Calculated properties

Sn₂GePb₅ (space group Pm, #6), +1.5% biaxial strain parallel to (001); HSE03; volume: 38.7 Å³ per atom
Cs₃RbAu₂AsP (space group Pm, #6); r2SCAN+D3(BJ); hole mass (harmonic mean over directions): 1.084 m_e
Ru₃Al₂Si (space group P4/mmm, #123); r2SCAN; formation energy: -0.75 eV per atom
Cu3Au-type PtCu₃; SevenNet-0 (machine-learned potential); lowest optical phonon at the zone centre (negative if imaginary): 113.1 cm⁻¹
SrPdP (space group P6̄m2, #187); LDA+SOC; density of states within about 0.2 eV of the Fermi level: 0.489 states/eV per atom; mean Fermi velocity: 5.585 10⁵ m/s
rhombohedral BaTiO₃ (space group R3m, #160); vdW-DF2; volume: 14.1 Å³ per atom; vs measured: volume = 12.83 Å³/atom (diffraction)
WPtAg (space group P4/nmm, #129), +2.4% biaxial strain parallel to (001); r2SCAN+D3(BJ)-ATM+SOC; volume: 16.2 Å³ per atom
ScIn₂AlN₄ (space group R3̄m, #166), at p = 8 GPa; r2SCAN; lattice constant a: 3.137 Å; lattice constant c: 30.68 Å; density: 6.816 g/cm³; mean distance to the nearest neighbour: 2.185 Å; shortest distance from In to its first shell of neighbours: 2.269 Å; longest distance from In to its first shell of neighbours: 2.293 Å
Sn₃SeS₅ (space group R3, #146); r2SCAN+D3(BJ); volume: 23.6 Å³ per atom
BaBe₂P₂ (space group P3̄m1, #164); PET-OMat-S (machine-learned potential); shear modulus (Hill average): 44.81 GPa; Young's modulus (Hill average): 109.1 GPa; elastic constant C11: 120.5 GPa; elastic constant C12: 16.90 GPa; elastic constant C13: 37.37 GPa; elastic constant C33: 170.1 GPa
Mg₃Zn₃S₂Se₂Te₂ (space group P1, #1); r2SCAN; mean electronic relative permittivity: 5.409; long-wavelength refractive index (mean over directions): 2.326
YTiGe (space group P4/nmm, #129); r2SCAN+SOC; volume: 21.0 Å³ per atom; vs measured: volume = 20.85 Å³/atom (diffraction)
NbAu (space group Cmme, #67); PBEsol; Poisson's ratio (Hill average): 0.406; longitudinal speed of sound in a polycrystal: 4.081 km/s; transverse speed of sound in a polycrystal: 1.621 km/s; elastic Debye temperature: 212.0 K
V₂Pt (space group Fmmm, #69); r2SCAN+SOC; lowest optical phonon at the zone centre (negative if imaginary): 120.7 cm⁻¹
W3Mo (space group Pm-3n); r2SCAN; volume: 16.1 Å³ per atom
In2SSe2 (space group Imm2); PET-OMAD-S (machine-learned potential); bulk modulus: 23 GPa
ordered Na₀.₅K₁.₅S (space group P4̄m2, #115); GAM; calculated band gap: 2.18 eV
Nb₂Ni₃Co (space group R3̄m, #166), at p = 2.5 GPa; HSE06; lowest optical phonon at the zone centre (negative if imaginary): 15.55 cm⁻¹
InGa₅P₄As₂ (space group P3m1, #156); HSE06; volume: 22.1 Å³ per atom
BaZn₂Si (space group R3̄m, #166), keeping the BaCu₂Si lattice; r2SCAN; density of states within about 0.2 eV of the Fermi level: 0.522 states/eV per atom; mean Fermi velocity: 5.310 10⁵ m/s; Drude plasma energy (mean over directions): 4.898 eV; Drude plasma energy (in the basal plane): 5.083 eV; Drude plasma energy (along c): 4.505 eV; resistivity times mean free path, ρλ (mean over directions): 13.28 10⁻¹⁶ Ω m²
HfZr₅Rh₄Cu₂ (space group I4mm, #107), +3% biaxial strain parallel to (110); HSE06; volume: 17.6 Å³ per atom
LuHTeSe (space group Pm, #6), keeping the YHTeSe lattice; HSE06+D3; lowest optical phonon at the zone centre (negative if imaginary): 36.21 cm⁻¹
ordered Mg₀.₇₅Hg₀.₂₅Se (space group P4̄3m, #215); vdW-DF-C09 (remark: doubtful: it includes the strain energy of another functional's geometry); energy of mixing from MgSe and HgSe in the F-43m structure: 3.343 meV/atom
Sc₃GaInN₅ (space group Imm2, #44); PBEsol; electron effective mass: 0.30 electron masses